Formula	Symmetry	Functional	Remark	Result	experiment
Hf2TiPd4Sb4	I-42m	DFT (r2SCAN)	-	band gap pressure coefficient 10.5 meV/GPa; computed volume deformation potential of the band gap a_V -1.21 eV; computed volume deformation potential of the minimum direct band gap -1.18 eV; bulk modulus (K) 116 GPa	-
Rb2WBr6	C2/m	r2SCAN+U+rVV10	-	band gap pressure coefficient -70.2 meV/GPa; computed volume deformation potential of the band gap a_V 1.25 eV; computed volume deformation potential of the minimum direct band gap 0.84 eV; normalized volume derivative of the magnetic moment, (V/M)(dM/dV) 0.07; bulk modulus (K) 17.8 GPa	-
orthorhombic Ba2ZnP2	Cmc2_1	r2SCAN+rVV10	-	band gap pressure coefficient -2.9 meV/GPa; computed volume deformation potential of the band gap a_V 0.11 eV; computed volume deformation potential of the minimum direct band gap -1.13 eV; bulk modulus (K) 39.1 GPa	-
triclinic BaAgW2O8	P-1	DFT (r2SCAN)	-	band gap pressure coefficient 14.2 meV/GPa; computed volume deformation potential of the band gap a_V -0.74 eV; computed volume deformation potential of the minimum direct band gap -0.22 eV; normalized volume derivative of the magnetic moment, (V/M)(dM/dV) -0.04; bulk modulus (K) 52.2 GPa	-
monoclinic C7H5N4Tl	C2/c	r2SCAN+rVV10	-	band gap pressure coefficient -160 meV/GPa; computed volume deformation potential of the band gap a_V 2.66 eV; computed volume deformation potential of the minimum direct band gap 1.79 eV; bulk modulus (K) 16.7 GPa	-
monoclinic Sb2O2(CO3)	Cm	r2SCAN+rVV10	-	band gap pressure coefficient -90.3 meV/GPa; computed volume deformation potential of the band gap a_V 2.38 eV; computed volume deformation potential of the minimum direct band gap 3.64 eV; bulk modulus (K) 26.4 GPa	-
trigonal RbSb(AsO4)2	P-3	DFT (r2SCAN)	-	band gap pressure coefficient -4.7 meV/GPa; computed volume deformation potential of the band gap a_V 0.11 eV; computed volume deformation potential of the minimum direct band gap -0.40 eV; bulk modulus (K) 23.3 GPa	-
Ca2SiO4	C2/c	DFT (r2SCAN)	-	band gap pressure coefficient 117 meV/GPa; computed volume deformation potential of the band gap a_V -8.27 eV; computed volume deformation potential of the minimum direct band gap -8.27 eV; bulk modulus (K) 71.0 GPa	Ca2SiO4 (P21/c): bulk modulus 103 GPa (powder)
cubic CaSnB12	Fm-3m	DFT (r2SCAN)	-	band gap pressure coefficient -15.6 meV/GPa; computed volume deformation potential of the band gap a_V 2.43 eV; computed volume deformation potential of the minimum direct band gap 2.43 eV; bulk modulus (K) 156 GPa	-
orthorhombic LiAc4CuO8	Cmmm	DFT (r2SCAN)	-	band gap pressure coefficient -17.6 meV/GPa; computed volume deformation potential of the band gap a_V 2.00 eV; computed volume deformation potential of the minimum direct band gap 1.95 eV; bulk modulus (K) 114 GPa	-
monoclinic PCl5	C2/m	r2SCAN+rVV10	-	band gap pressure coefficient 107 meV/GPa; computed volume deformation potential of the band gap a_V -1.58 eV; computed volume deformation potential of the minimum direct band gap -1.38 eV; bulk modulus (K) 14.8 GPa	-
monoclinic Ho2NiB4O10	P2_1/c	r2SCAN+U	4f levels left out; 4f moments left out	band gap pressure coefficient 9.6 meV/GPa; computed volume deformation potential of the band gap a_V -2.06 eV; computed volume deformation potential of the minimum direct band gap -2.01 eV; normalized volume derivative of the magnetic moment, (V/M)(dM/dV) -0.02; bulk modulus (K) 214 GPa	-
rhombohedral HoOF	-	DFT (r2SCAN)	4f levels left out	band gap pressure coefficient 11.0 meV/GPa; computed volume deformation potential of the band gap a_V -1.72 eV; computed volume deformation potential of the minimum direct band gap -1.72 eV; bulk modulus (K) 157 GPa	-
cubic ordered InAs0.875P0.125	F-43m	r2SCAN+rVV10	-	band gap pressure coefficient 89.0 meV/GPa; computed volume deformation potential of the band gap a_V -5.47 eV; bulk modulus (K) 61.4 GPa	-
rhombohedral Ba4ZrSe6	R-3c	r2SCAN+rVV10	-	band gap pressure coefficient -23.4 meV/GPa; computed volume deformation potential of the band gap a_V 1.01 eV; computed volume deformation potential of the minimum direct band gap 1.18 eV; bulk modulus (K) 43.0 GPa	-
PtO2(O2)	C2/m	r2SCAN+rVV10	-	band gap pressure coefficient 8.3 meV/GPa; computed volume deformation potential of the band gap a_V -0.20 eV; computed volume deformation potential of the minimum direct band gap -0.27 eV; normalized volume derivative of the magnetic moment, (V/M)(dM/dV) 0.00; bulk modulus (K) 24.4 GPa	-